| crystal | symmetry | system | measured | method | remark | result |
|---|---|---|---|---|---|---|
| S₅SnW | C2, no. 5 | shear strain of +4.5% between the [010] and [100] directions | - | r2SCAN | doubtful: the cells may differ in a second way, such as a distortion that only some of them made, so their differences needn't come from the stated change | theoretical minimum direct band gap 0.767 eV |
| MoRu₆W | P6̄m2, no. 187 | at the lattice parameters of WMoCo₆ | - | AM05 | - | theoretical energy band gap 0.00 eV |
| AgNi₂Ti | Fm3̄m, no. 225 | - | - | PBEsol | without LO-TO splitting | highest Γ-point phonon frequency 236 cm^-1 |
| Fe₂NiPt | I4/mmm, no. 139 | - | - | MACE-MPA-0 (machine-learned potential) | - | lowest ω_opt(Γ) (< 0 if imaginary) 142.5 cm^-1 |
| rock-salt PSn | - | [001] axis strained uniaxially by -4.5% | - | MACE-MPA-0 (machine-learned potential) | - | energy relative to the unstrained structure 28.65 meV atom⁻¹; uniaxial stress (tension positive) -10.34 GPa |
| Co₃PtSi₄ | R3, no. 146 | shear strain of +1.2% between the [0001] and [11̄00] directions | - | r2SCAN | - | mean density of states in a window of roughly ±0.2 eV centred on EF 0.415 states/eV per atom |
| NbSSe | P6̄m2, no. 187 | [0001] axis strained uniaxially by +1.5% | - | PBE+D3(BJ) | - | lattice parameter a 3.358 Å; unit-cell parameter c 24.05 Å; calculated density 5.769 g/cc; average nearest-neighbor distance 2.520 Å; shortest Nb nearest-neighbour distance 2.463 Å; maximum first-shell bond length around niobium 2.598 Å |
| Hg₃S₂Se | P3m1, no. 156 | - | - | r2SCAN | doubtful | E_f -0.20 eV/atom |
| CdGe₂O₄Sn | I4mm, no. 107 | - | - | rev-vdW-DF2 | - | calculated density 5.806 g/cc; average nearest-neighbor distance 2.095 Å; lattice parameter a 3.716 Å; unit-cell parameter c 18.25 Å; average nearest-neighbor distance at the 4-coordinate Cd site 2.242 Å |
| Br₆Cs₂PbV | Fm3̄m, no. 225 | - | - | PBEsol | - | Voigt–Reuss–Hill shear modulus 12.42 GPa; polycrystalline Young's modulus (Hill) 32.40 GPa; elastic tensor component C11 59.42 GPa; elastic tensor component C12 11.61 GPa; elastic tensor component C44 7.76 GPa; largest single-site spin moment (m_max) 2.561 μ_B |
| MnTe | P6₃/mmc, no. 194 | 2 GPa | MnTe (P63/mmc): ordered moment 4.62 μB (for Mn, at 2 K, by neutron diffraction, on a single crystal) | r2SCAN | - | largest single-site spin moment (m_max) 4.009 μ_B |
| Mo₃Nb | R3̄m, no. 166 | - | - | PBE | - | mean density of states in a window of roughly ±0.2 eV centred on EF 0.493 states/eV per atom; Fermi-surface average of vF 7.364 10⁵ m/s |
| CsNiCl3-type Br₃CdCs | - | [0001] axis strained uniaxially by -0.5% | unstrained Br3CdCs (P63/mmc): optical gap 4.1 eV (experimental value quoted from earlier work) | PBEsol | - | theoretical energy band gap 2.83 eV |
| CdCoO₂ | P4̄m2, no. 115 | - | - | PBE | not the ground state | E_f -0.89 eV/atom |
| TiP | P63/mmc | - | - | PBEsol | - | Fermi-level density of states 0.954 states/eV per atom; electron spin polarization in an energy window around EF 8.55 %; largest single-site spin moment (m_max) 0.152 μ_B |
| Nb₃Sn₂V₃ | R32, no. 155 | (0001) in-plane biaxial strain of +1.6% | - | LDA | - | perpendicular strain ε⊥ along the (0001) normal -1.893 % |
| ClMn₂P | Cm, no. 8 | (001) in-plane biaxial strain of +1.2% | - | PBE | - | mean density of states in a window of roughly ±0.4 eV centred on EF 0.642 states/eV per atom; largest single-site spin moment (m_max) 3.491 μ_B |
| MgTe₄Y₂ | P6̄m2, no. 187 | (0001) in-plane biaxial strain of +1% | - | MACE-MPA-0 (machine-learned potential) | - | volume per atom 41.6 Å^3/atom |
| rock-salt AsIn | - | - | AsIn (F-43m): volume 27.79 Å³/atom (diffraction) | GFN1-xTB (tight binding) | - | volume per atom 19.5 Å^3/atom |
| Al2S3 | R-3c | - | - | PBE | - | εs 15.8 |
| hexagonal Cl₃La | - | (0001) in-plane biaxial strain of +3.6% | unstrained Cl3La (hexagonal, P63/m): static permittivity 8.45 (single crystal, in the basal plane, 293 K, IR reststrahlen reflection fit) | PBE | - | εs 10.5 |
| WMoSe4 | Pmma | +1% biaxial strain in the (100) plane | Mo0.5W0.5Se2 (monolayer, P63/mmc): optical gap 1.57 eV (monolayer, 300 K, photoluminescence) | HSE06@PBE | - | theoretical energy band gap 1.16 eV |
| Sn9Si3O16 | C222 | +3% biaxial strain in the (001) plane, other dimensions held | - | PBEsol | - | energy relative to the unstrained structure 13.98 meV atom⁻¹; average in-plane stress (tensile positive) 4.747 GPa |
| LaPt₃Zn₂ | Cmmm, no. 65 | [010] axis strained uniaxially by +1.6% | - | PBEsol | - | lattice parameter a 5.219 Å; lattice constant b 9.506 Å; unit-cell parameter c 4.304 Å; calculated density 13.30 g/cc; average nearest-neighbor distance 2.695 Å; shortest Pt nearest-neighbour distance 2.604 Å |